DFT results

Calculations on tetragonal Ba2SrNdRu2Ta2O12 (space group P4_2/nnm, no. 134) with DFT-r2SCAN (remark: 4f moments left out; the magnetic order is undecided) yield a magnetic moment per atom of 0.1 μ_B/atom.
Calculations on hexagonal LiNd3SiS7 (space group P6_3, no. 173) with DFT-r2SCAN (remark: 4f moments left out) yield a magnetic moment per atom of 0.0 μ_B/atom.
Calculations on the (011) surface of LaAs3O9 (space group C2221) with DFT-r2SCAN (remark: perhaps lowered by a distortion) yield a surface energy γ of 0.6 J/m^2.
With DFT-r2SCAN, we obtain for tetragonal MoFe42Si13As2 (space group I4mm, no. 107) a crystal density of 7.33 g/cc, an energy above the convex hull of competing phases of 35 meV atom⁻¹, a cohesive energy per atom of 4.80 eV atom⁻¹ and a density of states at the Fermi energy of 0.61 per eV per atom.
In experiments on ZnO (2H, P63mc), the electronic permittivity is 3.72. Calculations on cubic zinc(II) oxide (space group F-43m, no. 216) with DFT-r2SCAN yield an ε_∞ (r2SCAN) of 4.49.
With HSEsol, we obtain for triclinic Mg23Sb2Se15S8 (space group P1, no. 1) a calculated band gap of 1.7 eV.
With DFT-r2SCAN, we obtain for monoclinic Ti5N4 (space group C2/c, no. 15) a cell volume per atom of 10 Å^3/atom.
Experimentally, NaCaPO4 (Pna21) has a volume of 12.04 Å³/atom (diffraction). Calculations on orthorhombic calcium sodium phosphate (space group Pnma, no. 62) with DFT-r2SCAN yield a cell volume per atom of 13 Å^3/atom.